First-principles data

| Compound | Symmetry | System | Method | Remark | Result | experiment |
|---|---|---|---|---|---|---|
| BaPtSnGe2 | #107 | - | PBEsol | - | energy of formation -0.70 eV/atom | - |
| MgZn3S2SeTe | #6 | - | r2SCAN | - | mean electron mass 0.17 m_e | - |
| Ti3SeO5 | #157 | - | GFN1-xTB (tight binding) | doubtful: it relaxed to a cell whose proportions differ from the given one's by over 8% | hole mass (harmonic mean over directions) 1.314 m_e | - |
| VW2 | I4/mmm | - | HSE06 | - | volume 14.8 Å³/atom | - |
| KAg3Se2 | P-3m1 | - | PBEsol | - | energy of formation -0.35 eV/atom | - |
| In4As3Sb | #160 | - | LDA | - | energy of formation -0.17 eV/atom | - |
| NiAl2 | #189 | - | PBEsol | - | volume 13.2 Å³/atom | - |
| CdBe2S2Se | #44 | - | r2SCAN | - | density 4.135 g/cm³; mean distance to the nearest neighbour 2.201 Å; lattice constant a 3.650 Å; lattice constant b 11.31 Å; lattice constant c 5.323 Å; mean distance from the Be site to its 4 nearest neighbours 2.170 Å | - |
| Nb2PtAu | #139 | - | r2SCAN+rVV10 | - | volume 16.5 Å³/atom | - |
| BaCu2HfS4 | I222 | +2.4% uniaxial strain along [100], other dimensions held | PBEsol | without LO-TO splitting | top optical phonon 357 cm-1 | - |
| KBa2ReO6 | #225 | - | PBEsol | - | volume 15.9 Å³/atom | - |
| Ca4AsSbO | I4mm | - | vdW-DF | - | energy of formation -1.88 eV/atom | - |
| FeCo2Zn | #225 | - | PBEsol | - | volume 11.0 Å³/atom | - |
| 8H-SiC | P63mc | +3% uniaxial strain along [0001], other dimensions held | GFN1-xTB (tight binding) | - | energy relative to the unstrained cell 13.53 meV/atom; uniaxial stress, positive in tension 12.50 GPa | - |
| LaCl2I | #166 | - | vdW-DF-cx | - | lowest optical phonon at the zone centre (negative if imaginary) 39.89 cm⁻¹ | - |
| AuAl | #129 | - | PBEsol | - | bulk modulus 116 GPa | - |
| In2AlN3 | #164 | -2.4% biaxial strain in the (0001) plane | PBEsol+D3 | - | theoretical band gap 1.24 eV | - |
| TiCo2Ga | #225 | +1.5% biaxial strain in the (001) plane | PBEsol | - | volume 12.1 Å³/atom | unstrained TiCo2Ga (Fm-3m): volume 12.50 Å³/atom (diffraction) |
| MoRuIrO6 | #156 | -1% biaxial strain in the (0001) plane | r2SCAN | - | lattice constant a 3.446 Å; lattice constant c 8.377 Å; density 9.354 g/cm³; mean distance to the nearest neighbour 2.079 Å; shortest distance from O to its first shell of neighbours 2.043 Å; longest distance from O to its first shell of neighbours 2.441 Å | - |
| CdHgS2 | #5 | +2.4% biaxial strain in the (010) plane | PBEsol | without LO-TO splitting | top optical phonon 318 cm-1 | - |
| iron(II) carbodiimide | #166 | - | PBEsol+SOC | - | density of states within about 0.4 eV of the Fermi level 0.501 states/eV per atom; largest spin moment on one atom 3.324 μB; largest orbital moment on one atom, in size 0.063 μB | - |
| RbMgBi | P4/nmm | - | HSE06 | - | energy of formation -0.57 eV/atom | - |
| NbCoMo4 | #65 | - | SevenNet-l3i5 (machine-learned potential) | - | bulk modulus 241 GPa | - |
| δ-Pd2Al3 | - | - | PBEsol | - | lowest optical phonon at the zone centre (negative if imaginary) 147.1 cm⁻¹ | - |